LaSi2 [P6/mmm], (10-11) surface by r²SCAN -> γ_surf 0.7 J/m2
AlGeSe3 [P-31m, No. 162] by r²SCAN -> average volume per atom 25 Å³/atom
strontium dysprosium tantalum oxide Sr2DyTaO6 [P2_1/c, No. 14] by HSE06 (remark: 4f levels left out) -> computed band-gap energy 5.5 eV
titanium iron silicide Ti2FeSi2 [C2/m, No. 12], (20-1) surface plane by r²SCAN -> γ_surf 1.7 J/m2
AgSbS [Pnma, No. 62] by r²SCAN -> net magnetic moment μ 0.0 Bohr magnetons per atom
silver indium gallium selenide Ag3InGa2Se6 [I-4, No. 82] by HSE06+D3 -> formation energy from the elements -0.5 eV/atom
α-arsenic triselenide, C_Se by r2SCAN+rVV10, against HSE06's band edges -> EA − EV 1.55 eV, distance of the deepest charge transition level from the closer band edge 0.45 eV, defect emission peak energy 0.99 eV, classical capture barrier height in the configuration coordinate diagram 0.76 eV
NaAu2Al2 intermetallic [P4/nmm, No. 129], (102) surface plane by r²SCAN -> γ_surf 0.8 J/m2
SrCuGa intermetallic [P2_13, No. 198], (221) surface plane by r2SCAN+rVV10 -> γ_surf 1.1 J/m2
Y4PtCu3 intermetallic [Pmm2, No. 25] by LDA -> modulus of rigidity (G) 26 GPa, Young modulus 71 GPa
CaSi(BO3)2(10-14) slab [R-3, No. 148] by r²SCAN -> ionisation energy 7.0 eV
strontium nickel molybdate (Sr2NiMoO6) [I4/m, No. 87] by r²SCAN -> computed band-gap energy 2.0 eV [expt.: Sr2NiMoO6 (I4/m): band gap 2.1 eV (nanostructure, optical absorption)]
ZrPd2Cu intermetallic [I4/mmm, No. 139], neutral Va_Cu by r²SCAN -> net moment change per monovacancy (ΔM_vac) 0.00 Bohr magnetons
Cu8Hg4PdGe3Te8S8 [Imm2] by HSE06 -> computed band-gap energy 0.0 eV
Fe4Ti2O9 [P-3] by r²SCAN -> average volume per atom 10 Å³/atom
Zr2Ni2Ag intermetallic [P4/mbm, No. 127] by r²SCAN -> computed band-gap energy 0.0 eV
bismuth tungsten oxide Bi6WO12 [R-3, No. 148], (11-20) surface plane by r²SCAN -> γ_surf 0.3 J/m2
tantalum telluride Ta2Te3 [C2/m, No. 12] by r2SCAN+D4 -> energy of exfoliation 17.2 meV/Å^2, exfoliation energy without dispersion correction 5.19 meV/Å^2
Ba4Ag3In intermetallic [Pm, No. 6], (10-1) surface plane by r²SCAN (remark: on the second side of (10−1), N next to Ba, H to Ag and Ba) -> dissociative adsorption barrier of gas-phase NH3 (r2SCAN) 0.17 eV, r2SCAN E_act for NH3_ads dissociation 0.82 eV, TS energy for NH3 bond scission calculated with the r2SCAN meta-GGA 0.166 eV, final-state energy for NH3 dissociation onto adjacent sites (r2SCAN) -1.48 eV
zirconium titanium nitride ZrTiN2 [R-3m, No. 166], (10-14) surface plane by r²SCAN (remark: on (10−14), O next to Zr, H to N) -> final-state energy for H2O dissociation onto adjacent sites (r2SCAN) -1.04 eV
lead tin oxide Pb2SnO6 [C2/c, No. 15] by HSE06 -> computed band-gap energy 0.7 eV
barium platinum titanium oxide Ba4PtTi3O12 [R-3m, No. 166] by PBEsol -> average volume per atom 13 Å³/atom
Mg2AlAsN4 [P1, No. 1] by HSE06 -> computed band-gap energy 3.9 eV
Sn4GeTe4Se [R3m, No. 160] by r2SCAN with spin-orbit coupling -> energy gap at the r²SCAN level with spin–orbit interaction 0.11 eV